{"formula": "β-tungsten monoboride", "sg": "Cmcm", "case": "under uniaxial strain of +0.8% in the [010] direction", "xc": "HSE06", "volume per atom [Å3/atom]": 10, "measured": "unstrained WB (I41/amd): volume = 10.27 Å³/atom (diffraction)"}
{"formula": "C6H14Fe2N4O4Te2", "sg": "P-1", "xc": "PET-OMat-S+D3(BJ) (machine-learned potential)", "volume per atom [Å3/atom]": 12}
{"formula": "NbSeSH", "sg": "R3m", "case": "under uniaxial strain of -1.5% in the [11-20] direction", "xc": "HSE06+D3", "volume per atom [Å3/atom]": 15}
{"formula": "Ti-Nb compound Ti5Nb", "sg": "Amm2", "case": "under uniaxial strain of -2% in the [001] direction", "xc": "r²SCAN", "volume per atom [Å3/atom]": 17}